## monoclinic In2Ti2O7 (indium titanium oxide) [C2/m], (001) plane strained biaxially by +2%
DFT-HSE06 results
V/N: 13.9 Å^3/atom

## C54 Ge2Ti, (010) plane strained biaxially by +0.5%
DFT-HSE06 results
V/N: 15.8 Å^3/atom
expt.: unstrained Ge2Ti (Fddd): volume = 15.97 Å³/atom (diffraction)

## orthorhombic ordered BiSbSe1.5Te1.5 [Imm2]
DFT-PBEsol results
V/N: 28.6 Å^3/atom

## La4SnSiGe4 [P4/m]
optPBE-vdW results
V/N: 26.1 Å^3/atom

## rhombohedral TaNb5P6 (tantalum niobium phosphide) [R3]
DFT-r2SCAN results
V/N: 19.8 Å^3/atom

## trigonal YFe2C6 (yttrium iron carbide) [P-31m]
SCAN+rVV10 results
remark: doubtful: the cell's symmetry or starting geometry may have kept it from a lower structure
V/N: 12.3 Å^3/atom

## hexagonal intermetallic ZrCu2Sn [P6_3/mmc]
DFT-r2SCAN results
V/N: 16.9 Å^3/atom

## tetragonal RbMgCuTe2 (rubidium magnesium copper telluride) [I-4m2], +3% axial strain in the [110] direction
OFR2 results
V/N: 29.1 Å^3/atom